When gamma-CaSO4 in P6222, no. 180 is calculated with r2SCAN, the formation energy is -2.38 eV per atom. Experimentally, CaSO4 (P6222) has a formation enthalpy of -340.64 kcal/mol (soluble α, 298 K). We ran r2SCAN on hexagonal KNaPd in P63/mmc, no. 194 and found that its volume is 27.3 Å³ per atom. We ran r2SCAN on TiNiIn2 in Cmcm and found that its formation energy is -0.15 eV per atom. When monoclinic BiCrO3 is calculated with r2SCAN, the formation energy is -1.84 eV per atom. When rhombohedral TlIO3 in R3m, no. 160 is calculated with PBE, the density is 6.27 g/cm³, the energy above competing phases is -26 meV/atom and the cohesive energy is 3.06 eV/atom. When it is measured, the density is 6.8 g/cm³ (trigonal). We ran r2SCAN+rVV10 on NbVOBr5 in P1 and found that its formation energy is -1.40 eV per atom. When monoclinic NaClF4 in C2/m, no. 12 is calculated with r2SCAN, the formation energy is -1.48 eV per atom. When orthorhombic Hf2NiPt in Amm2, no. 38 is calculated with r2SCAN, the formation energy is -0.84 eV per atom. We ran r2SCAN+rVV10 on CsNaTe3 in Cmc21 (no spin) and found that its bulk modulus is 16 GPa. When tetragonal Mg2NiRu3Sn2 in P-4m2, no. 115 is calculated with r2SCAN, the calculated band gap is 0.00 eV. We ran r2SCAN on monoclinic LuCu2ScS4 in Pc, no. 7 and found that its formation energy is -1.52 eV per atom. When tetragonal TlCuHg2O4 in I4/m, no. 87 is calculated with rev-vdW-DF2, the calculated band gap is 0.34 eV. When tetragonal Sc2Zr11Al3 in I4/mmm, no. 139 is calculated with r2SCAN, the net magnetic moment is 0.00 μB per atom. We ran PBE on rhombohedral K3OCl in R-3c, no. 167 and found that its density is 2.00 g/cm³ and its cohesive energy is 2.84 eV/atom. We ran a learned potential, on a structure that the potential relaxed and DFT didn't on rhombohedral KLi6AsSe2 in R-3m, no. 166 and found that its volume by a learned potential, on a structure that it relaxed and DFT didn't is 17.74 Å³ per atom, its formation energy by a learned potential, on a structure that it relaxed and DFT didn't is -1.160 eV per atom and its energy above rivals by a learned potential, on a structure that it relaxed and DFT didn't is 37 meV per atom. When orthorhombic NbVB4 in Immm, no. 71 (no spin) is calculated with r2SCAN, the shear modulus is 229 GPa and the Young's modulus is 544 GPa. When hexagonal CrAs in P63/mmc, no. 194 is calculated with PBE, the largest atomic moment is 2.39 μB, the magnetisation is 0.00 T, the size of the spin polarisation at Fermi level is 0.0 % and the lead of parallel spins over the best other order is -40 meV per magnetic atom. When CrAs (MnP type, Pnma) is measured, the ordered moment is 1.7 μB (for Cr). When CrAs (zincblende, F-43m) is measured, the saturation magnetisation is 0.704 T. When orthorhombic AsF5 in Pmmn, no. 59 is calculated with r2SCAN+D4, the volume is 14.2 Å³ per atom. Measurements on AsF5 (P63/mmc) find a volume of 15.42 Å³/atom (diffraction). We ran HSE06 on monoclinic NaCu2InI6 in Pm, no. 6 and found that its calculated least direct gap is 0.59 eV. We ran r2SCAN+U on tetragonal PdCr2O4 in I41/amd, no. 141 and found that its formation energy is -1.69 eV per atom. We ran r2SCAN+D4 on orthorhombic La(OH)3·H2O in Pmn21, no. 31 and found that its calculated band gap is 5.16 eV. We ran r2SCAN on cubic Ti2RuOs3Ge2 in Pn-3m, no. 224 and found that its volume is 14.0 Å³ per atom. We ran r2SCAN+D4 on pilsenite (Bi4Te3) in R-3m and found that its formation energy is -0.19 eV per atom. We ran r2SCAN+U on cubic HfVF6 in Fm-3m, no. 225 and found that its spin polarisation of a current along its best direction is 0.0 %, its largest altermagnetic splitting is 0.00 eV and its mean altermagnetic splitting is 0.000 eV.